DFT results

Crystal  Symmetry  Case  Theory  Remark  Result  expt.
boron nitride  P6_3/mmc, No. 194  under biaxial strain of +1% in the (0001) plane  rVV10  -  lattice parameter along the a axis 2.541 Å; ρ_calc 2.200 g/cm³; ⟨dNN⟩ 1.467 Å; minimum first-shell distance around B 1.467 Å; largest B–ligand distance in the first coordination shell 1.467 Å; strain perpendicular to the (0001) plane 0.167 %  unstrained BN (hexagonal (B12), P63/mmc): a = 2.51, c = 6.7 Å; unstrained BN (hexagonal, P63/mmc): density = 2.25 g/cm³ (theoretical)
scandium tantalate  Cmmm, No. 65  -  SevenNet-l3i5 (machine-learned potential)  -  bulk modulus K 194 GPa  -
TiSe2O6  P2_1/c, No. 14  -  PBE  -  lattice parameter along the a axis 4.895 Å; unit-cell edge length b 8.476 Å; lattice parameter c 7.119 Å; ρ_calc 3.681 g/cm³; ⟨dNN⟩ 1.746 Å; ∠(a, c) of the conventional cell 112.8 degrees  a = 4.741, b = 8.255, c = 6.755 Å (crystal structure determination, on the paper's own axes)
BaSrHfNbO6  F-43m  -  r2SCAN+rVV10  -  density of states within about 0.2 eV of the Fermi energy 0.236 states/eV per atom  -
GaAl3As4  Cm, No. 8  Cm atomic arrangement with 46% mixed pairs  HSE06  doubtful: it includes the strain energy of another functional's geometry  relative energy taking the Cm atomic ordering with 42% unlike-species pairs as zero 0.098 meV/atom  -
YInN2  P3m1, No. 156  -  GW (G0W0 from PBE)  -  theoretical band gap 1.83 eV  -
B1 lithium hydride  -  under biaxial strain of -2% in the (111) plane  LDA  -  theoretical band gap 2.55 eV  -
ZnHgSSe  R3m, No. 160  -  PET-OMat-S (machine-learned potential)  -  modulus of rigidity (Hill average) 21.68 GPa; VRH-averaged elastic modulus E 57.13 GPa; C11 84.86 GPa; C12 36.76 GPa; C13 32.20 GPa; C33 97.64 GPa  -